First-principles data

Experimentally, Cs6InAs3 (P21/m) has a volume of 39.83 Å³/atom (diffraction).
Q: What does MACE-MPA-0+D3(BJ) (machine-learned potential) give for Cs6InAs3 in P21/m, monoclinic?
A: The volume per atom is 39 Å³/atom.

Q: What does PET-OMat-S+D3(BJ) (machine-learned potential) give for a sheet of SnP2S6 in R3, rhombohedral (1 layer)?
A: The cleavage energy is 0.3 J m-2.

Q: What does r2SCAN give for Cd5HgS6 (010) in Cm, monoclinic (18.9 Å film)?
A: The CBM depth below vacuum is 4.6 eV.

Experimentally, bulk ZnGeN2 (Pna21) has a band gap of 3.2 eV.
Q: What does HSE06@PBE give for the (100) surface of orthorhombic ZnGeN2 in Pna21 (5.4 Å film)?
A: The calculated smallest direct gap is 2.869 eV.

Q: What does PBE give for NbW2Mo2 (010) in Fmmm, orthorhombic (9.0 Å film) (remark: doubtful: it includes the strain energy of another functional's geometry)?
A: The surface energy per unit area is 2.9 J m-2.

Task: estimate the rev-vdW-DF2 result for a sheet of GeSb2Se4 in R3m, rhombohedral (1 layer) (remark: doubtful).
Answer: E_vac − E_VBM 5.8 eV

Task: estimate the LDA result for VSeTe in P-3m1.
Answer: electronic DOS g(EF) 0.769 states/eV per atom, spin polarization near the Fermi level 3.91 % and highest spin moment of any atom 0.519 μB

Q: What does revPBE give for NbW2Mo (010) in Cmm2, orthorhombic (9.0 Å film)?
A: The vacuum work function is 4.5 eV.

Task: estimate the PBEsol result for tantalum(V) oxide (010) in Cmmm, orthorhombic (19.5 Å film).
Answer: E_vac − E_VBM 5.6 eV

Task: estimate the MACE-MPA-0 (machine-learned potential) result for cubic lanthanum dihydride (110) (5.9 Å film).
Answer: surface energy per unit area 0.8 J m-2

Task: estimate the PBEsol result for InGaP2 (11-20) in P3m1, trigonal (8.1 Å film).
Answer: E_vac − E_VBM 5.5 eV

Q: What does PBE+D3(BJ) give for Sn3S2Se4 in Cm?
A: The lattice parameter a is 13.56 Å, the lattice constant b is 3.788 Å, the cell length c is 8.853 Å, the calculated density is 5.526 g/cm³, the ⟨dNN⟩ is 2.655 Å and the β angle of the conventional unit cell is 103.5 degrees.